At the GGA-PBE level, Zn₃Ga (Immm) (+2% (001) biaxial strain) shows a mean atomic volume of 16.7 Å^3/atom.

According to r2SCAN+D4, antifluorite lithium sulfide has a mean atomic volume of 15.2 Å^3/atom. In the lab, it shows a volume of 15.62 Å³/atom (diffraction).

At the GGA-PBE level, InGaAsSb (Pmm2) (+2.4% (001) biaxial strain) shows a mean atomic volume of 30.6 Å^3/atom.

According to r²SCAN, LiTaO₃ (lithium tantalate) (R-3c) has a mean atomic volume of 10.6 Å^3/atom. In the lab, LiTaO3 (R3c) shows a volume of 10.57 Å³/atom (293 K, diffraction).

According to PBE+D3(BJ), W2SSe3 (P-6m2) (-3% uniaxial strain along [11-20]) has a mean atomic volume of 18.8 Å^3/atom.

At the optB88-vdW level, GaSb (gallium antimonide) (I-4m2) (external pressure of 1.5 GPa) shows a mean atomic volume of 24.6 Å^3/atom.

According to GGA-PBE, HfTi5C3N3 (Pm) has a mean atomic volume of 10.3 Å^3/atom.

According to PET-MAD-S 1.6 (machine-learned potential), ordered SnS₀.₅Se₀.₅ (R-3m) has a mean atomic volume of 26.0 Å^3/atom.

At the r²SCAN level, GeSi11 (P-4m2) (+3.6% biaxial strain in the (001) plane) shows a mean atomic volume of 21.2 Å^3/atom.

According to MACE-MPA-0 (machine-learned potential), CaFeF₄ (I4/mcm) has a mean atomic volume of 13.3 Å^3/atom.

According to r²SCAN, TaTi₂C₂Si (P-6m2) (ε_[11-20] = +1.6%, uniaxial) has a mean atomic volume of 12.4 Å^3/atom.

At the EAM (force field) level, CoPt₃Ni₂Cu₆ (Pmm2) (+2.4% (100) biaxial strain) shows a mean atomic volume of 12.0 Å^3/atom.

At the PBE+U level, Zn₂V₂SiO₇ (P-42₁m) shows a mean atomic volume of 13.3 Å^3/atom.

At the LDA level, MnPS₃ (manganese phosphorus trisulfide) (C2/m) shows a mean atomic volume of 18.6 Å^3/atom.

At the GGA-PBEsol level, ordered CoGe₀.₅Si₀.₅ (P2₁) (ε_[100] = -1.5%, uniaxial) shows a mean atomic volume of 11.2 Å^3/atom.

According to PET-OMat-S (machine-learned potential), CO2 (P3121) (at 5 GPa) has a mean atomic volume of 7.2 Å^3/atom. Experiment gives CO2 (Pa-3) at ambient pressure a volume of 14.82 Å³/atom (150 K, diffraction).

According to GGA-PBEsol, zinc-blende Si₀.₅Ge₀.₅ (F-43m) has a mean atomic volume of 21.2 Å^3/atom.

At the GGA-PBE level, ZrNbC₂ (R-3m) shows a mean atomic volume of 12.1 Å^3/atom.

At the revTPSS level, cubic perovskite PbSnO3 (Pm-3m) shows a mean atomic volume of 13.8 Å^3/atom. Experiment gives PbSnO3 (Fd-3m) a volume of 15.39 Å³/atom (diffraction).

According to r²SCAN, Co₆HfZr₂Si₆ (C2/m) has a mean atomic volume of 13.2 Å^3/atom.

At the PET-OMat-S+D3(BJ) (machine-learned potential) level, tetragonal BiOBr (P4/nmm) shows a mean atomic volume of 20.7 Å^3/atom. Experimentally, it has a volume of 20.64 Å³/atom (diffraction).

At the SevenNet-l3i5 (machine-learned potential) level, L12 MnNi3 (Pm-3m) (-1.5% biaxial strain in the (001) plane) shows a mean atomic volume of 11.2 Å^3/atom. Measurements on unstrained MnNi3 (Pm-3m) find a volume of 11.60 Å³/atom (diffraction).

According to LDA, NbAs (niobium arsenide) (I4₁md) has a mean atomic volume of 16.9 Å^3/atom. Experiment gives NbAs (I41md) a volume of 17.39 Å³/atom (diffraction).

According to MACE-MPA-0+D3(BJ) (machine-learned potential), AgNO₃ (silver nitrate) (R3c) (ε_[0001] = -2%, uniaxial) (remark: doubtful: it relaxed to a cell whose proportions differ from the given one's by over 8%) has a mean atomic volume of 12.9 Å^3/atom. Experiment gives unstrained AgNO3 (Pbca) a volume of 12.97 Å³/atom (diffraction).